{"formula": "molybdenum sulfide selenide", "sg": "No. 164", "case": "freestanding sheet, 1 layer thick", "xc": "HSE06@PBE", "calculated band gap [eV]": 2.26, "expt.": "MoSeS (P3m1): optical gap = 1.68 eV (film, 1 layer, photoluminescence)"}
{"formula": "Ir3Te5Se", "sg": "Cm", "xc": "PET-MAD-S 1.6 (machine-learned potential)", "transverse speed of sound in a polycrystal [km/s]": 2.156, "elastic Debye temperature [K]": 249.3}
{"formula": "MgZn2O3", "sg": "C2/m", "xc": "SevenNet-l3i5 (machine-learned potential)", "volume [Å³/atom]": 10.0}
{"formula": "Hf2CN", "sg": "No. 12", "case": "neutral point defect C_i, 32-site supercell, all Δμ = 0 relative to the elemental phases", "xc": "PBE", "formation energy [eV]": 4.60}
{"formula": "ordered In0.25Ga0.5Al0.25Sb", "sg": "No. 25", "xc": "r2SCAN", "calculated widest gap near the Fermi level [eV]": 0.545, "calculated gap between filled and empty levels [eV]": 0.545}
{"formula": "ordered MgS0.5Se0.5(11-20) surface", "sg": "No. 160", "case": "film thickness 4.1 Å", "xc": "HSE06@PBE", "calculated band gap [eV]": 4.16}
{"formula": "CaZn2Sb2", "sg": "No. 164", "case": "point defect Al_Zn, substituted fraction x = 1/12", "xc": "PBE", "remark": "doubtful", "density of states within about 0.4 eV of the Fermi level [states/eV per atom]": 0.137}
{"formula": "In2GaAl3P3As3", "sg": "No. 8", "xc": "PBEsol", "mean electron effective mass [m_e]": 0.10}
{"formula": "ordered Hf0.75Zr0.25S2", "sg": "No. 10", "case": "freestanding sheet, 1 layer thick", "xc": "PBE+D3(BJ)", "electron affinity [eV]": 5.21}
{"formula": "ordered GaP0.8As0.2", "sg": "No. 160", "xc": "PBEsol", "volume [Å³/atom]": 20.6}
{"formula": "aluminium selenide", "sg": "No. 146", "case": "neutral point defect Al_i, 40 atoms/cell", "xc": "PBE+D4", "calculated gap between filled and empty levels [eV]": 0.000}
{"formula": "NaAlSi", "sg": "No. 129", "xc": "AM05", "remark": "doubtful: it includes the strain energy of another functional's geometry", "formation energy [eV/atom]": -0.07}
{"formula": "elemental silver(111) surface", "sg": "No. 225", "case": "film thickness 7.2 Å", "xc": "RPBE", "surface energy [J/m2]": 0.55, "expt.": "Ag (Fm-3m): mean surface energy = 1.14 J/m²"}
{"formula": "TaIrSi2", "sg": "No. 31", "xc": "PBE", "density of states within about 0.2 eV of the Fermi level [states/eV per atom]": 0.395}
{"formula": "alpha-germanium monotelluride", "sg": "No. 160", "case": "point defect Sb_Te, substituted fraction x = 1/16", "xc": "MACE-MPA-0 (machine-learned potential)", "substitution energy [eV]": 0.69}
{"formula": "P2Te3(010) surface", "sg": "No. 62", "case": "film thickness 3.8 Å", "xc": "PBE", "ionization energy [eV]": 5.00}
{"formula": "ordered W0.5Mo0.5C", "sg": "No. 25", "case": "neutral point defect V_C (next to 4 Mo and 2 W), 32-site supercell, all Δμ = 0 relative to the elemental phases", "xc": "r2SCAN", "remark": "doubtful: it includes the strain energy of another functional's geometry", "formation energy [eV]": 2.48}
{"formula": "Sr2HfTiO6", "sg": "I4/m", "case": "N substituting for O (4-fold site), 1 in 24", "xc": "PBE", "lattice constant a [Å]": 5.671, "lattice constant c [Å]": 8.133, "mean distance from the doped site to its 2 nearest neighbours [Å]": 2.077, "change in volume per atom [%]": 0.575}
{"formula": "Bi2VAsO8", "sg": "No. 5", "case": "point defect Si_Bi (site 2 of 2), substituted fraction x = 1/4", "xc": "PBE", "remark": "doubtful", "substitution energy [eV]": -0.56}
{"formula": "PbSnSSe(11-20) surface", "sg": "No. 160", "case": "film thickness 4.2 Å", "xc": "PBEsol", "surface energy [J/m2]": 0.23}
{"formula": "PtPd5Si3", "sg": "No. 38", "xc": "PET-OMat-S (machine-learned potential)", "bulk modulus [GPa]": 178}
{"formula": "ZnTe", "sg": "F-43m", "case": "As substituting for Te, 1 in 16", "xc": "r2SCAN", "lattice constant a [Å]": 6.077, "mean distance from the doped site to its 4 nearest neighbours [Å]": 2.408, "change in volume per atom [%]": -1.801}
{"formula": "BaSnF4", "sg": "P4/nmm", "case": "sheet, 1 layer", "xc": "revPBE+D3(BJ)", "electron affinity [eV]": 1.18}
{"formula": "PdNiSi2(010) surface", "sg": "No. 31", "case": "film thickness 10.7 Å", "xc": "LDA", "remark": "doubtful: it includes the strain energy of another functional's geometry", "surface energy [J/m2]": 2.05}
{"formula": "WGeSi", "sg": "No. 107", "case": "point defect Sb_Ge, substituted fraction x = 1/9", "xc": "AM05", "remark": "doubtful: it includes the strain energy of another functional's geometry", "substitution energy [eV]": 1.60}
{"formula": "InSn(010) surface", "sg": "No. 67", "case": "film thickness 6.9 Å", "xc": "PBE", "surface energy [J/m2]": 0.37}
{"formula": "ordered Cd0.5Hg0.5S0.5Se0.5(11-20) surface", "sg": "No. 156", "case": "film thickness 6.4 Å", "xc": "PET-MAD-S 1.6 (machine-learned potential)", "surface energy [J/m2]": 0.29}
{"formula": "Ba2ZrSnO6", "sg": "No. 225", "case": "neutral point defect Sn_Zr, 40 atoms/cell", "xc": "PBEsol", "calculated widest gap near the Fermi level [eV]": 2.497, "calculated gap between filled and empty levels [eV]": 2.497, "expt.": "undoped BaZr0.5Sn0.5O3 (alloy, Pm-3m): band gap = 4.2 eV (UV-vis diffuse reflectance at room temperature)"}
{"formula": "HfTa2C3", "sg": "I4/mmm", "case": "(001) surface, 20.2 Å film", "xc": "PBEsol", "surface energy [J/m2]": 1.88}
{"formula": "hcp titanium(11-20) surface", "case": "film thickness 7.3 Å", "xc": "PET-OMAD-S (machine-learned potential)", "surface energy [J/m2]": 2.00, "expt.": "Ti (P63/mmc): mean surface energy = 1.7 J/m²"}
{"formula": "ordered InP0.75As0.25(010) surface", "sg": "No. 8", "case": "film thickness 8.4 Å", "xc": "HSE06@PBE", "calculated band gap [eV]": 1.96}
{"formula": "Y4AsPS3", "sg": "No. 187", "xc": "PET-OMat-S (machine-learned potential)", "formation energy [eV/atom]": -1.59}